{"formula": "Sr3HfRuO7", "sg": "I4mm", "case": "+0.8% biaxial strain in the (001) plane", "xc": "DFT-PBE", "remark": "doubtful", "N(E) within ~0.4 eV of EF [states/eV per atom]": 0.238, "strain energy per atom [meV atom⁻¹]": 1.307}
{"formula": "copper cadmium arsenide (CuCd₄As₃)", "sg": "No. 187", "xc": "DFT-PBEsol", "N(E) within ~0.2 eV of EF [states/eV per atom]": 0.323}
{"formula": "manganese nickel phosphide (MnNiP)", "sg": "No. 189", "xc": "DFT-PBEsol", "lattice parameter along the a axis [angstrom]": 5.781, "unit-cell parameter c [angstrom]": 3.404, "density ρ [g/cc]": 7.311, "mean NN distance [angstrom]": 2.233, "minimum first-shell coordination distance d_min of Mn [angstrom]": 2.312, "longest Mn bond length in the first coordination shell [angstrom]": 2.648}
{"formula": "Ga2O3", "sg": "P-4m2", "xc": "DFT-PBE", "remark": "doubtful", "N(E) within ~0.2 eV of EF [states/eV per atom]": 0.076}
{"formula": "lanthanum hafnium oxide (La₄Hf₃O₁₂)", "sg": "No. 148", "xc": "TPSS", "remark": "doubtful: it includes the strain energy of another functional's geometry", "ΔEf [eV atom⁻¹]": -3.6}
{"formula": "rhombohedral BiAlO₃", "sg": "No. 161", "xc": "DFT-HSE06", "computed direct band gap [eV]": 4.013}
{"formula": "SiSn", "sg": "P63mc", "xc": "DFT (LDA)", "stiffness matrix element C33 [GPa]": 150.4, "stiffness matrix element C44 [GPa]": 34.49, "ν_VRH": 0.231, "Vickers hardness predicted by an empirical model [GPa]": 6.553, "longitudinal sound speed in the polycrystalline material [km/s]": 5.132, "vt (polycrystal) [km/s]": 3.034}
{"formula": "lead iron titanium oxide (PbFe₂TiO₆)", "sg": "No. 146", "xc": "SevenNet-l3i5 (machine-learned potential)", "remark": "without LO-TO splitting", "highest phonon wavenumber at q = 0 (without LO–TO splitting) [cm^-1]": 628}
{"formula": "scandium aluminum arsenide (ScAlAs₂)", "sg": "No. 141", "xc": "MACE-MPA-0 (machine-learned potential)", "min. optical phonon freq. at Γ (imag. as negative) [cm^-1]": 20.96}
{"formula": "molysite (FeCl₃)", "sg": "No. 148", "xc": "rVV10", "remark": "not the ground state", "lattice parameter along the a axis [angstrom]": 6.112, "unit-cell parameter c [angstrom]": 17.21, "density ρ [g/cc]": 2.902, "mean NN distance [angstrom]": 2.407, "minimum first-shell coordination distance d_min of Cl [angstrom]": 2.407, "longest Cl bond length in the first coordination shell [angstrom]": 2.419, "experiment": "a = 6.05 Å, density 2.9 g/cm³ (molysite, measured specific gravity)"}
{"formula": "FeTe", "sg": "P63/mmc", "xc": "MACE-MPA-0 (machine-learned potential)", "remark": "not the ground state; doubtful: it relaxed to a cell whose proportions differ from the given one's by over 8%", "ΔEf [eV atom⁻¹]": 0.0}
{"formula": "yttrium aluminum nitride (YAl₄N₅)", "sg": "No. 166", "xc": "DFT-PBEsol", "electron effective mass [m₀]": 0.46}